Simulation summary

Compound  Space group  Case  Theory  Remark  Result  experimental value
AuTa3  Cmmm, No. 65  -  MS-B86bl  -  average volume per atom 17.4 Å³/atom  AuTa3 (Pm-3n): volume 17.78 Å³/atom (diffraction)
AlBN2  R3m, No. 160  at 1.5 GPa  r2SCAN  -  cell length a 2.847 Å; c 13.95 Å; ρ 3.349 g/cm^3; ⟨dNN⟩ 1.640 Å; min. Al–1NN distance 1.798 Å; maximum first-shell Al–neighbour separation r_max 1.869 Å  -
C4HfTaV2  Cmmm, No. 65  -  r2SCAN+SOC  -  average volume per atom 10.5 Å³/atom  -
Cd4GeO8Sn  C2/m, No. 12  +0.5% biaxial strain in the (010) plane  MACE-MPA-0 (machine-learned potential)  without LO-TO splitting  highest-frequency Γ mode without LO–TO splitting 591 1/cm  -
Ga2In2PSb3  Cm, No. 8  at 3 GPa  r2SCAN  without LO-TO splitting  highest-frequency Γ mode without LO–TO splitting 353 1/cm  -
N2SiSr  I-42d, No. 122  on the lattice of SrGeN2  PET-OMat-S+D3(BJ) (machine-learned potential)  without LO-TO splitting  highest-frequency Γ mode without LO–TO splitting 834 1/cm  -
Al3GaP3Sb  Cm, No. 8  -  PET-OMat-S (machine-learned potential)  -  θD from elastic constants 399.3 K  -
Br2MgSr  R-3m, No. 166  -  LDA  -  average volume per atom 40.6 Å³/atom  -
AuCs2I3Rb2  Cmmm, No. 65  -  PBEsol  -  average volume per atom 50.0 Å³/atom  -
Ga2PSb  Cm  on the lattice of Ga2AsSb  PBEsol  -  lowest q = 0 optical phonon frequency ν_opt (minus sign if imaginary) 50.70 1/cm  -
AsGa3N2  Cmc21, No. 36  -  HSE06  -  formation energy per atom -0.34 eV atom⁻¹  -
AuCuZr4  Cmmm, No. 65  -  r2SCAN  -  electronic density of states near the Fermi level (within about 0.2 eV) 0.570 states/eV per atom; orientationally averaged unscreened plasma frequency 3.343 eV; ρ0λ averaged over transport directions 18.84 10⁻¹⁶ Ω m²  -
Ca3ZnO4  I4/mmm  -  rSCAN  -  computed energy band gap 3.24 eV  -
AgCa10Cu  I4/mmm, No. 139  +2.4% biaxial strain in the (110) plane, other dimensions held  LDA  -  electronic density of states near the Fermi level (within about 0.4 eV) 1.064 states/eV per atom; E(ε) − E(0) 7.031 meV/atom; average in-plane stress (tensile positive) 1.234 GPa  -
AlPTe3Se  P1  -  r2SCAN  -  lowest q = 0 optical phonon frequency ν_opt (minus sign if imaginary) 40.04 1/cm  -
AgInSn  P42/mmc  -  MS-B86bl  -  formation energy per atom -0.05 eV atom⁻¹  -
AlB4N5  I-4, No. 82  +4.5% biaxial strain in the (001) plane, other dimensions held  r2SCAN  -  ⟨dNN⟩ 1.644 Å; min. B–1NN distance 1.614 Å; maximum first-shell B–neighbour separation r_max 1.670 Å  -
Al4MgSr  Cmmm, No. 65  -  BEEF-vdW  -  average volume per atom 22.5 Å³/atom  -
NbO7Sn2Ta  Cm, No. 8  +1% uniaxial strain along [001]  r2SCAN  doubtful: two programs disagree under PBEsol  maximum first-shell Sn–neighbour separation r_max 2.613 Å  -
Pb2Cd3SSe4  Imm2  -  PBEsol  -  hole conductivity effective mass (directional harmonic mean) 0.353 m₀; VRH shear modulus G 14.13 GPa; E_VRH 36.34 GPa; νH 0.285; longitudinal wave speed cL in a polycrystal 2.594 km/s  -
N2PdY2  I4/mmm, No. 139  -  AM05  doubtful: it includes the strain energy of another functional's geometry  formation energy per atom -1.40 eV atom⁻¹  -
Pt5W  R32, No. 155  -  PBEsol  -  computed energy band gap 0.00 eV  -
Ga2Ir  Immm, No. 71  -  PBEsol  without LO-TO splitting  highest-frequency Γ mode without LO–TO splitting 257 1/cm  -
In2SeS  R3m  -  MACE-MPA-0 (machine-learned potential)  -  formation energy per atom -0.44 eV atom⁻¹  -
PS3Sn  R-3, No. 148  -  rVV10  -  average volume per atom 24.6 Å³/atom  PS3Sn (P21/c): volume 22.66 Å³/atom (diffraction)
GeSc2Te  P63/mmc, No. 194  -  PBEsol  -  average volume per atom 22.5 Å³/atom  -
CuScSe2  P-421m, No. 113  on the lattice of ScCuS2  RS-DDH  -  computed energy band gap 1.35 eV  -
CoNiSe2  R-3m, No. 166  -  MS-PBEl  -  magnetization M 0.19 μB/atom  -
AsF8MgO2V  Cm, No. 8  on the lattice of MgNbVO2F8  PET-OMat-S+D3(BJ) (machine-learned potential)  without LO-TO splitting  highest-frequency Γ mode without LO–TO splitting 1077 1/cm  -
Fe5Sn  P-3m1, No. 164  -  r2SCAN  without LO-TO splitting  highest-frequency Γ mode without LO–TO splitting 302 1/cm  -
skippenite (Bi2Se2Te)  R-3m  +1.2% shear strain between [1-100] and [11-20]  rVV10  -  lowest q = 0 optical phonon frequency ν_opt (minus sign if imaginary) 40.40 1/cm  -
GdYIr3Ga  R3m  at 8 GPa  r2SCAN  without LO-TO splitting  highest-frequency Γ mode without LO–TO splitting 295 1/cm  -